Calculated properties

- ordered Cd0.5Hg0.25Zn0.25Te (Cm), sheared by +1.5% between the [001] and [010] axes: WC calculated lowest direct bandgap 0.348 eV
- ordered In0.5Sc0.5N (P-6m2): r2SCAN+rVV10 cell volume per atom 14 Å3/atom
- Sc6In2ON (P4/mmm): HSE06 D(E) averaged from about 0.2 eV below to about 0.2 eV above EF 0.435 states/eV per atom
- ST12 Si: PBEsol GH 60.18 GPa, VRH-averaged elastic modulus E 143.1 GPa, C11 195.1 GPa, C12 28.66 GPa, C13 36.85 GPa; vs experiment: Si (Fd-3m): shear modulus 66.5 GPa, Young's modulus 170 GPa